First-principles data

* BeZn2Se2Te (space group #156), (10-10) biaxial strain, ε = +0.75%: HSE06 theoretical direct band gap 1.575 eV, harmonic mean of the directional hole effective masses 0.339 m_0, E_strain 0.892 meV atom⁻¹, average in-plane normal stress (+ tensile, − compressive) 0.892 GPa
* K4CdAs2 (potassium cadmium arsenide) (space group #166): GW (G₀W₀@HSE06) theoretical direct band gap 1.854 eV
* RbNCO (space group #160): GLLB-SC theoretical direct band gap 9.087 eV
* 8H-zinc(II) sulfide: DSH theoretical direct band gap 3.827 eV [lab value: band gap 3.83 eV (8H)]
* Cs3MoO3H3 (space group R3), +2% uniaxial strain along [1-100]: r2SCAN (remark: doubtful: the cells may differ in a second way, such as a distortion that only some of them made, so their differences needn't come from the stated change) theoretical direct band gap 3.298 eV
* Mg6S2SeTe3 (space group #156): evGW0@r2SCAN theoretical direct band gap 3.286 eV
* Zr2Ag2ZnF14 (zirconium silver zinc fluoride) (space group #12): PBEsol theoretical direct band gap 0.787 eV
* In2Ga3Al2N7 (indium gallium aluminum nitride) (space group #160): r2SCAN theoretical direct band gap 0.915 eV
* bcc argon: RS-DDH+SOC theoretical direct band gap 14.06 eV [lab value: Ar (Fm-3m): band gap 14.16 eV (limit of the j=3/2 exciton series)]
* ordered Hf0.5Ti0.5S2 (space group #164): HISS+SOC theoretical direct band gap 1.493 eV
* CsK2Ag3C6 (cesium potassium silver carbide) (space group #12): HSE06 theoretical direct band gap 3.788 eV, harmonic mean of the directional hole effective masses 1.022 m_0
* C7H7BrN2S (space group #2), 3 GPa: HSE06+D3 theoretical direct band gap 4.244 eV
* LaCuF4 (lanthanum copper fluoride) (space group #123): HSE06 theoretical direct band gap 3.166 eV
* KYS2 (potassium yttrium sulfide) (space group #166): TASK theoretical direct band gap 4.357 eV
* Li2PtH6 (space group Fm-3m), -2% uniaxial strain along [110]: DD-RSH-CAM theoretical direct band gap 6.236 eV
* Sr3Ga3Ge2TaO14 (space group #150): SCAN theoretical direct band gap 4.205 eV
* CaHfPb2O6 (calcium hafnium lead oxide) (space group #216): AM05 theoretical direct band gap 2.572 eV
* Hg2Zn3S5 (space group R3m): mBEEF theoretical direct band gap 1.139 eV
* GaSiO3 (space group P-31m), +2.25% shear strain between [1-100] and [0001]: HSE06 theoretical direct band gap 5.394 eV, harmonic mean of the directional hole effective masses 0.590 m_0, E_strain 0.833 meV atom⁻¹, shear stress 1.028 GPa
* Cs2NiTeO6 (space group #164), 16 GPa: GW (G₀W₀@r2SCAN) theoretical direct band gap 4.075 eV
* Pb3P2Se6 (space group P-3), -2% uniaxial strain along [1-100]: PBEsol theoretical direct band gap 1.164 eV
* C2N4O4S3 (space group #15), 4.5 GPa: HSE06+D3(BJ) theoretical direct band gap 2.417 eV, harmonic mean of the directional hole effective masses 1.747 m_0
* Ba3Y4O9 (space group R3), +2.4% biaxial strain in the (0001) plane: HSE06 theoretical direct band gap 4.767 eV [lab value: unstrained Ba3Y4O9 (R3): band gap 5.59 eV (powder, diffuse reflectance)]
* CaSc2O4 (space group Fd-3m): CAM-B3LYP theoretical direct band gap 9.002 eV, G_VRH 57.77 GPa, VRH Young's modulus 153.4 GPa, second-order elastic constant C11 193.2 GPa, second-order elastic constant C12 126.0 GPa, second-order elastic constant C44 83.05 GPa
* Sc5AgS8 (scandium silver sulfide) (space group #216), (111) biaxial strain, ε = -1%: revPBE0 theoretical direct band gap 3.150 eV
* ScInAl2N4 (scandium indium aluminum nitride) (space group #12): HSE06 theoretical direct band gap 3.288 eV
* CsPbInCl6 (cesium lead indium chloride) (space group #149), (0001) biaxial strain, ε = +0.75%: HSE06 theoretical direct band gap 4.879 eV, E_strain 0.357 meV atom⁻¹, average in-plane normal stress (+ tensile, − compressive) 0.216 GPa
* GaVO4 (space group Cmcm), +1.5% uniaxial strain along [100]: DD-RSH-CAM theoretical direct band gap 6.493 eV
* anticotunnite lithia: HSE06 theoretical direct band gap 7.543 eV
* C7H4BrNS (space group #4), 4.5 GPa: r2SCAN0 theoretical direct band gap 3.822 eV
* silicon monoselenide (space group #186): r2SCAN+rVV10 (remark: doubtful: the gap is so narrow that the bands may be crossed or inverted) theoretical direct band gap 0.996 eV
* Ba2GaSnP (barium gallium tin phosphide) (space group #11): PBEsol0 theoretical direct band gap 1.243 eV